| Compound | Symmetry | System | Functional | Remark | Vacuum work function [eV] | observed |
|---|---|---|---|---|---|---|
| (001)-oriented FeB-type SiTi surface | #62 | thickness t = 10.0 Å | rev-vdW-DF2 | - | 4.13 | - |
| (10$\bar{1}$0)-oriented MoN surface | #194 | thickness t = 12.3 Å | r2SCAN meta-GGA | - | 4.79 | MoN (phase not stated): work function 5.33 eV (capacitor top electrode material) |
| (010)-oriented S$_{2}$SeTi$_{3}$ surface | #8 | thickness t = 9.8 Å | DFT (PBEsol) | - | 3.71 | - |
| CoFe | R-3m | (11-20) surface, 6.2 Å film | DFT (PBE) | - | 3.52 | - |
| IMoP | #186 | sheet, layer count 1 | PBE+D3(BJ) | doubtful | 4.82 | - |
| Mo2Ga5 | P4/mbm | (100) surface, 13.7 Å film | DFT-LDA | - | 4.52 | - |
| (001)-oriented Ta surface | #229 | thickness t = 6.6 Å | DFT (PBEsol) | - | 3.95 | work function 4.15 eV (single crystal, (001) face) |
| (010)-oriented Co$_{2}$Si$_{2}$TiV surface | #11 | thickness t = 7.3 Å | WC | - | 4.36 | - |
| (001)-oriented rock-salt SeY surface | #225 | thickness t = 8.5 Å | optB86b-vdW | - | 2.76 | - |
| (11$\bar{2}$0)-oriented AgAl surface | #166 | thickness t = 8.8 Å | DFT (PBEsol) | - | 4.47 | - |
| (0001)-oriented corundum O$_{3}$V$_{2}$ surface | - | thickness t = 4.7 Å | DFT (PBE) | - | 2.66 | O3V2 (R-3c): work function 4.9 eV (average for clean surface) |
| (001)-oriented beta-Sn surface | - | thickness t = 6.3 Å | DFT-LDA | doubtful | 4.33 | Sn (I41/amd): work function 4.42 eV |